Computed values

1. NaNbO₃ (space group R3m), +1.2% isotropic strain within the (11-20) plane: HSE06@PBE theoretical band gap 4.3 eV [experiment: unstrained NaNbO3 (Pbcm): band gap 3.78 eV (295 K, spectroscopic ellipsometry)]
2. 3C-SiC (space group F-43m): rSCAN theoretical band gap 1.7 eV [experiment: band gap 2.4 eV (cubic 3C zincblende)]
3. Ag₃IBr₂ (space group P-3m1): HSE06@PBE theoretical band gap 1.7 eV
4. scheelite-type ZrGeO₄: HSE06@PBE theoretical band gap 5.7 eV
5. ordered Hf₀.₈Zr₀.₂N (space group R-3m), under uniaxial strain of +0.5% in the [11-20] direction: PBEsol theoretical band gap 0.0 eV
6. ordered Si₀.₅Sn₀.₅ (space group F-43m): PBEsol0 theoretical band gap 1.7 eV
7. 2H-WSe₂ (space group P6₃/mmc), under 1.5 GPa: GW (G0W0@PBE) theoretical band gap 1.1 eV [experiment: WSe2 (2H, P63/mmc) at ambient pressure: band gap 1.2 eV (bulk, indirect)]
8. CdInAlO₄ (space group R3m): PBE theoretical band gap 1.1 eV
9. BaCaTi2O6 (space group P4mm), -3% biaxial strain in the (001) plane: HSEsol theoretical band gap 3.2 eV
10. BaAl₂HfO₆ (space group P4/mmm), under 6 GPa: HSE06@PBE theoretical band gap 3.8 eV
11. ReSSe, sheet: HSE03 theoretical band gap 0.0 eV
12. LiBiO₃ (space group R-3c): HSE06@PBE theoretical band gap 1.7 eV [experiment: LiBiO3 (Pccn): band gap 1.63 eV]
13. PtP₂SnSe₆ (space group C2), uniaxial [001] strain of +1%, laterally clamped: LDA theoretical band gap 0.6 eV
14. Zr₃V₂CN₄ (space group R-3m), keeping the Ti₃V₂CN₄ lattice: LDA theoretical band gap 0.0 eV
15. cubic HfO2 (space group Fm-3m): LAK theoretical band gap 4.5 eV [experiment: HfO2 (phase not stated): band gap 6.0 eV (gate oxide)]
16. ordered Sn₀.₄Ge₀.₆Te (space group C2/m): GLLB-SC theoretical band gap 0.4 eV